We ran r2SCAN+rVV10 on Mn2AlB2 MAB phase (space group Cmmm) (-1% uniaxial strain along [100]) and found that its V/N is 8.8 Å^3/atom. In the lab, unstrained Mn2AlB2 (Cmmm) shows a volume of 9.35 Å³/atom (diffraction).

When VZr2Se2S4 (space group C2/m) is calculated with HSE12s, the highest spin magnetic moment among all atomic sites is 1.142 μ_B.

When Ta2WVP4 (space group P-6m2) is calculated with DFT (r2SCAN), the bulk resistivity at room temperature is 28.2 μΩ-cm.

We ran DFT (r2SCAN) on rhombohedral VTa2N3 (space group #155) (constrained to the VW2N3 lattice) and found that its N(E) within ~0.2 eV of EF is 0.039 states/eV per atom.

When hafnon (HfSiO4) (+1% (100) biaxial strain) is calculated with hybrid DFT (HSE06), the calculated Eg is 7.07 eV. Experimentally, unstrained HfSiO4 (amorphous) has a band gap of 6.0 eV.

When tetragonal HgTl2Cl2 (space group #139) is calculated with DFT (r2SCAN), the formation energy is -0.84 eV/atom.

When monoclinic Ca2SnF8 (space group #12) (+0.75% [010]/[001] shear strain) is calculated with SCAN+rVV10, the elastic strain energy is 0.034 meV/atom and the τ is 0.102 GPa.

We ran HSE12s on tetragonal Rb2CsTeH (space group #123) and found that its calculated Eg is 2.98 eV.

When In4Al3As2Sb5 (space group R3m) (+3% uniaxial strain along [0001]) is calculated with MACE-MPA-0 (machine-learned potential), the V/N is 31.9 Å^3/atom.

We ran DFT (r2SCAN) on cubic Sc2IrCu (space group #225) and found that its V/N is 16.8 Å^3/atom.

We ran hybrid DFT (HSE06) on cubic Sr8RuPt3 (space group #221) and found that its V/N is 33.5 Å^3/atom.

We ran rVV10 on trigonal W2Ti2S7Se (space group #156) (+3% (0001) biaxial strain) and found that its calculated Eg is 0.00 eV.

When SrRhF6 (space group R-3) is calculated with hybrid DFT (HSE06) (remark: doubtful: it relaxed to a cell whose proportions differ from the given one's by over 8%), the V/N is 18.2 Å^3/atom.

We ran HISS on orthorhombic Ba2PbSrO4 (space group #65) and found that its CBM effective mass is 0.57 m₀.

When rhombohedral ordered Rb0.8K0.2H (space group #166) (-1% (0001) biaxial strain) is calculated with r2SCAN+D3(BJ), the average electronic part of the relative permittivity is 2.643, the polarization-averaged long-wavelength refractive index is 1.626 and the birefringence Δn (ne − no) is 0.002.

We ran MACE-MPA-0 (machine-learned potential) on Cs2Ni2CoS4 (space group Fmmm) (remark: doubtful: it relaxed to a cell whose proportions differ from the given one's by over 8%) and found that its formation energy is -0.71 eV/atom.

We ran PET-MAD-S 1.6 (machine-learned potential) on orthorhombic BaScAgTe2Se (space group #63) and found that its bulk modulus B0 is 44 GPa.

We ran DFT (r2SCAN) on tetragonal Ta2CrIr (space group #123) (external pressure of 16 GPa) (remark: without LO-TO splitting) and found that its highest optical phonon frequency at Γ is 305 1/cm.

We ran DFT (r2SCAN) on cubic CaYAuAg (space group #216) and found that its V/N is 23.4 Å^3/atom.

When tetragonal PtS (space group #84) (uniaxially strained by -1.5% along [110]) is calculated with GFN1-xTB (tight binding), the V/N is 17.7 Å^3/atom. When unstrained PtS (P42/mmc) is measured, the volume is 18.36 Å³/atom (diffraction).

We ran BEEF-vdW on Mg3CoMn6O16 (space group P3m1) (remark: not the ground state) and found that its V/N is 10.6 Å^3/atom.

When LaPd2Ag3 (space group P6/mmm) is calculated with hybrid DFT (HSE06), the formation energy is -0.48 eV/atom.

We ran hybrid DFT (HSE06) on B19 WIr (-0.8% (001) biaxial strain) (remark: without LO-TO splitting) and found that its highest optical phonon frequency at Γ is 189 1/cm.

We ran SevenNet-l3i5 (machine-learned potential) on rhombohedral YAgOS (space group #166) and found that its lowest zone-center optical phonon frequency (negative if imaginary) is 63.71 1/cm.

We ran AM05 on tetragonal Co2TiSi2 (space group #139) and found that its formation energy is -0.71 eV/atom.

We ran DFT (PBEsol) on hexagonal ZrAl2 (space group #191) (uniaxially strained by -4.5% along [1-100]) (remark: without LO-TO splitting) and found that its highest optical phonon frequency at Γ is 455 1/cm.

When orthorhombic ordered W1.5Mo0.5Ru (space group #65) (constrained to the Nb3MoRu2 lattice) is calculated with optB88-vdW, the N(E) within ~0.2 eV of EF is 0.978 states/eV per atom.

When BaCuAs2 (space group Cmcm) is calculated with SevenNet-l3i5 (machine-learned potential), the formation energy is -0.63 eV/atom.

When NbRh (space group P4/mmm) is calculated with DFT (PBEsol), the lowest zone-center optical phonon frequency (negative if imaginary) is 157.5 1/cm.

When tetragonal Zr2InMg (space group #123) is calculated with BLYP, the formation energy is -0.08 eV/atom.

We ran MACE-MPA-0 (machine-learned potential) on rhombohedral Ti2Cr3Mo (space group #166) and found that its bulk modulus B0 is 182 GPa.

When Y3PdNiCuAl3 (space group P-6) is calculated with PET-OMat-S (machine-learned potential) (remark: without LO-TO splitting), the highest optical phonon frequency at Γ is 265 1/cm.